Th5Sn3 (P63/mcm): theory against experiment

### Lattice constant a
| source | value | notes |
|---|---|---|
| r²SCAN | 9.451 Å | calculated |
| measured | 9.332 Å | diffraction |

### Volume
| source | value | notes |
|---|---|---|
| PBEsol | 29.93 Å³/atom | calculated |
| r²SCAN | 31.29 Å³/atom | calculated |
| SevenNet-l3i5 (machine-learned potential) | 31.09 Å³/atom | calculated |
| PET-OMat-S (machine-learned potential) | 31.27 Å³/atom | calculated |
| PBE | 31.16 Å³/atom | calculated |
| r2SCAN+rVV10 | 30.88 Å³/atom | calculated |
| measured | 30.53 Å³/atom | diffraction |

### Lattice constant c
| source | value | notes |
|---|---|---|
| r²SCAN | 6.482 Å | calculated |
| measured | 6.477 Å | diffraction |

### Formation energy
| source | value | notes |
|---|---|---|
| r2SCAN+rVV10 | -0.569 eV/atom | calculated |
| r²SCAN | -0.557 eV/atom | calculated |
| PBEsol | -0.511 eV/atom | calculated |
| PET-OMat-S (machine-learned potential) | -0.482 eV/atom | calculated |
| SevenNet-l3i5 (machine-learned potential) | -0.487 eV/atom | calculated |
| PBE | -0.484 eV/atom | calculated |
| measured | -510 kJ/mol, or -0.661 eV per atom | formation enthalpy, give or take 0.021, by direct synthesis calorimetry |
| measured | -510.4 kJ/mol, or -0.6612 eV/atom | formation enthalpy, 298 K, direct synthesis calorimetry |